Computed values

FePSe3 (space group R-3), at 3 GPa | PBE+D3(BJ) (remark: doubtful) | lattice parameter a: 6.164 Å | lattice parameter c: 15.94 Å | calculated density: 6.150 g/cm³ | nearest-neighbor distance averaged over all atoms: 2.307 Å | shortest Fe–neighbor distance in the first coordination shell: 2.357 Å | d_max from Fe to its first coordination shell: 2.374 Å
C (space group Fd3̄m) | PBEsol | mean atomic volume: 5.6 Å³ per atom [measured: volume = 5.67 Å³/atom (323 K, diffraction)]
Fe₃GeMn₃Sn (space group P6̄m2), pressure: 2.5 GPa | LDA | net magnetization: 1.27 Bohr magnetons per atom
Ga6PAs5 (space group P3m1) | PBEsol (remark: doubtful) | static k value: 17.5
Cu2O (space group Pn-3m), +6.75% shear strain between [001] and [110] | PBE | nearest-neighbor distance averaged over all atoms: 1.866 Å | shortest Cu–neighbor distance in the first coordination shell: 1.862 Å | d_max from Cu to its first coordination shell: 1.873 Å
CGe₅ (space group I4̄m2) | LDA | mean atomic volume: 18.4 Å³ per atom
N₃Sc₂Y (space group C2/m) | PET-OMat-S (machine-learned potential) | mean atomic volume: 12.6 Å³ per atom
Li2BiVO6 (space group R3) | PBEsol (remark: doubtful) | hole conductivity effective mass (directional harmonic mean): 1.672 m_0
HfO₅W (space group Pm) | PBE | calculated minimum direct band gap: 0.755 eV
CsHgSbSe3 (space group Cmc21), +1% biaxial strain in the (100) plane | LDA | d_max from Cs to its first coordination shell: 3.790 Å | strain perpendicular to the (100) plane: -0.601 %
Fe₃Mo₅Zr₄ (space group C2/m), [010] axis strained by +2%, remaining dimensions unchanged | PBE | nearest-neighbor distance averaged over all atoms: 2.749 Å | shortest Fe–neighbor distance in the first coordination shell: 2.572 Å | d_max from Fe to its first coordination shell: 2.661 Å
HfO₆RuSr₂ (space group C2/m), (001)-plane biaxial strain: -2% | PBE | lattice parameter a: 9.668 Å | lattice constant b: 5.584 Å | lattice parameter c: 5.776 Å | calculated density: 7.113 g/cm³ | nearest-neighbor distance averaged over all atoms: 2.115 Å | shortest Sr–neighbor distance in the first coordination shell: 2.578 Å
Al2NP (space group P-6m2) | rVV10 | lattice parameter a: 3.624 Å | lattice parameter c: 7.466 Å | calculated density: 1.935 g/cm³ | nearest-neighbor distance averaged over all atoms: 2.092 Å
C15 LaPt2 (space group Fd-3m) | PBEsol | formation energy from the elements: -1.06 eV/atom
GaLu₃O₆ (space group R3), keeping the GaSc₃O₆ lattice | PBEsol | effective mass of electrons: 0.39 m_0
anatase TiO2 (space group I41/amd), -3% biaxial strain in the (110) plane | LDA | effective mass of electrons: 0.52 m_0 [measured: unstrained TiO2 (anatase, I41/amd): electron mass = 1 m_e (approximate)]